Simulation summary

Q: What does r²SCAN give for TlLaF4 [P4/mmm]?
A: The ε(0) is 14.0.

Task: estimate the r²SCAN result for Na4P2O7 [P2_12_12_1].
Answer: ε(0) 5.7

Q: What does r²SCAN give for WMo2Te2O15 [Cc]?
A: The ε(0) is 30.7.

Q: What does r²SCAN give for BeB2S4 [P4_2/m]?
A: The ε(0) is 4.2.

Q: What does r²SCAN give for KAcO2 [P63/mmc]?
A: The ε(0) is 16.2.

Task: estimate the r²SCAN+rVV10 result for Pb3Bi2Se6 [R-3m].
Answer: ε(0) 85.4

Task: estimate the r²SCAN+D4 result for HgNbO3 [P-1].
Answer: ε(0) 21.5

Task: estimate the r²SCAN result for RbScSe2 [R-3m].
Answer: ε(0) 13.5

Q: What does r²SCAN give for Cs2Sr2W3O12 [C2]?
A: The ε(0) is 6.7.

Experimentally, LaTaO4 (monoclinic P21/c) has a static permittivity of 21.2 (ceramic, 300 K, infrared reflectivity fit).
Task: estimate the r²SCAN result for LaTaO4 [Cmc2_1].
Answer: ε(0) 47.8

Q: What does r²SCAN give for Ruddlesden–Popper Nd2Ti2O5S2?
A: The ε(0) is 87.1.

Q: What does r²SCAN+rVV10 give for α-ZrNI [Pmmn]?
A: The ε(0) is 15.5.

Experiment gives ZnTa2O6 (Pbcn) a static permittivity of 38 (ceramic, microwave frequency).
Q: What does r²SCAN give for ZnTa2O6 [P4_2/mnm]?
A: The ε(0) is 39.3.

Q: What does r²SCAN+D4 give for La2MoO6 [I-42m]?
A: The ε(0) is 14.9.

Experimentally, LaGaO3 (phase not stated) has a static permittivity of 26 (single crystal, at 500 GHz).
Task: estimate the r²SCAN result for LaGaO3 [Imma].
Answer: ε(0) 28.0

Task: estimate the r²SCAN result for KAgCl2 [R-3m].
Answer: ε(0) 7.3